formula & space group & case & theory & remark & top optical phonon [cm-1] & measured \\
\hline
orthorhombic CClN & Pmmn & under an applied pressure of 4.5 GPa & r2SCAN+D3(BJ) & without LO-TO splitting & 2283 & CClN (Pmmn) at ambient pressure: highest zone-centre phonon 2210 cm⁻¹ (polycrystal, 78 K, Raman) \\